Computed values

## C40 CrSi2, +2.4% [0001] uniaxial strain
PET-OMat-S+D3(BJ) (machine-learned potential) results
remark: without LO-TO splitting
ω_max(Γ): 471 cm^-1
lab value: unstrained CrSi2 (P6422): highest zone-centre phonon 456 cm⁻¹ (single crystal, 295 K, circularly polarised Raman)

## Ba3 Sn2 (space group P4_32_12), -1% [001] uniaxial strain
mBJ results
remark: doubtful: the k-points may have missed a band edge, or a crossing of bands
electron band mass: 1.05 mₑ

## Al3Nb3N8 (space group P-6)
SevenNet-l3i5 (machine-learned potential) results
minimum optical phonon frequency ω_min at the Γ point (imaginary modes negative): 60.79 cm^-1

## Bi1 Cl4 N2 P1 (space group Cm)
PET-OMat-S+D3(BJ) (machine-learned potential) results
remark: without LO-TO splitting
ω_max(Γ): 966 cm^-1

## O6 Pb2 Sn1 Ti1 (space group P4mm), -1.2% [110] uniaxial strain
PET-MAD-S 1.6 (machine-learned potential) results
average volume per atom: 13.2 Å³ per atom

## Sr2TiNbO6 (space group P4/mmm), +2.4% uniaxial strain along [001]
rVV10 results
average DOS within approximately ±0.2 eV of the Fermi level: 0.201 states/eV per atom

## Mg1 O2 Zn1 (space group P3m1), +1.5% [0001] uniaxial strain
PBE+D3 results
theoretical direct gap Eg,dir: 1.582 eV
lab value: Mg1 O2 Zn1 (alloy, P63mc): band gap 4.5 eV (film)

## Co3 Mn1 (space group P6_3/mmc)
DFT (PBEsol) results
theoretical band gap Eg: 0.00 eV